First-principles data

GeO2 in No. 33
functional: DFT (r2SCAN)
calculated smallest direct gap: 4.516 eV
experimental value: GeO2 (rutile, P42/mnm): band gap = 4.6 eV (single crystal, spectroscopic ellipsometry)

Ir2CoAl4 in No. 166
functional: DFT-PBEsol
volume: 14 Å³/atom

HfCoNiGa in F-43m, (110) surface, 8.5 Å film
functional: hybrid DFT (HSE06)
remark: doubtful: the k-mesh, or the interpolation on it, may be too coarse
workfunction: 4.2 eV

EuIrSn2 in No. 63
functional: HISS
total magnetic moment per atom: 1.8 Bohr magnetons per atom

TaWSi4 in No. 12, neutral vacancy on the Si sublattice (V(Si)) (next to 5 Si, 2 Ta and 3 W), 36 atoms/cell
functional: DFT (r2SCAN)
density of electronic states g(E) within roughly 0.4 eV on either side of the Fermi level: 0.305 states/eV per atom

ordered InTa0.5Nb0.5O4 in No. 3
functional: r2SCAN+rVV10
harmonic average of the effective mass of holes over crystal directions: 1.995 m₀

(11-20) ordered Sr0.375Ca0.625 surface in No. 166, 10.0-Å-thick slab
functional: MACE-MPA-0 (machine-learned potential)
surface energy γ: 0.4 J m⁻²

Sn4Se4S in No. 8
functional: DFT (r2SCAN)
mean bond length at the S site for 4-fold coordination: 2.816 Å
mean bond length at the Se site for 4-fold coordination: 2.879 Å

ordered Sr1.5Ca0.5YO3 in No. 8
functional: hybrid DFT (HSE06)
calculated band gap: 0.0 eV

ordered GaTe0.5S0.5, 2D sheet
functional: SOGGA
electron affinity: 4.2 eV

MgScGaS4 in Imma, O substituting for S (next to 1 Ga, 1 Mg and 2 Sc), 1 in 16
functional: hybrid DFT (HSE06)
calculated maximum gap around the Fermi energy: 1.433 eV
calculated E_gap (HOMO-LUMO): 1.433 eV

GaSc2Al2N5 in C2/m
functional: PET-MAD-S 1.6+D3(BJ) (machine-learned potential)
B_0: 233 GPa

ZrFe3B2 in No. 191
functional: r2SCAN+rVV10
density of electronic states g(E) within roughly 0.4 eV on either side of the Fermi level: 0.565 states/eV per atom
spin polarization ratio near the Fermi energy: -37.11 %
largest local magnetic moment (spin contribution): 1.735 μB

CaLa3Ti4O12 in No. 6, F atom occupying an O lattice site (F(O)) (site 7 of 8), substitution level 1/24
functional: DFT (r2SCAN)
energy of substitution: 1.1 eV

rock-salt ScSe in Fm-3m, Nb substituting for Sc, 1 in 16
functional: DFT-PBEsol
remark: doubtful
energy of substitution: 2.6 eV

Na2In2GeSe6 in Cc, neutral Na-on-In antisite (site 2 of 2), 44-atom cell, from the pure elements
functional: BEEF-vdW
remark: doubtful: it includes the strain energy of another functional's geometry
E_form: 1.8 eV

NpS2 in P4/nmm, (001) surface, 7.5 Å film
functional: DFT-PBEsol
workfunction: 4.4 eV

SrHfP2 in No. 160
functional: DFT-PBEsol
density of electronic states g(E) within roughly 0.2 eV on either side of the Fermi level: 0.190 states/eV per atom
average Fermi velocity: 5.213 10⁵ m/s
G_Hill: 46.19 GPa
polycrystalline Young's modulus (Hill): 116.5 GPa
elastic stiffness constant C11: 128.6 GPa
elastic stiffness constant C12: 50.82 GPa

Hf5Fe4Al in P4/mmm
functional: PET-OMat-S (machine-learned potential)
lowest optical-branch frequency at the BZ center (negative for an imaginary mode): 41.75 1/cm

Mg4Pt5Al in No. 123, neutral antisite Mg on the Al sublattice (Mg(Al)), 40-atom supercell, referenced to the pure elements
functional: PET-OMat-S (machine-learned potential)
E_form: 0.3 eV

RbInBiH in No. 160, Sb atom occupying a Bi lattice site (Sb(Bi)), substitution level 1/8
functional: vdW-DF2
remark: doubtful: it includes the strain energy of another functional's geometry
energy of substitution: -0.2 eV

(001) V2W5 surface in No. 12, 13.7-Å-thick slab
functional: DFT (r2SCAN)
mean distance to the closest neighbouring atom: 2.620 Å
vertical distance between the film's topmost and bottommost nuclei: 12.49 Å
shortest nearest-neighbor distance: 2.505 Å

Zr3NbS8 in No. 166
functional: rVV10
a: 7.261 Å
length of lattice vector c: 17.83 Å

hexagonal KLiSO4, neutral vacancy on the Li sublattice (V(Li)), 42-atom supercell, referenced to the pure elements
functional: vdW-DF-C09
remark: doubtful: it includes the strain energy of another functional's geometry
E_form: 5.4 eV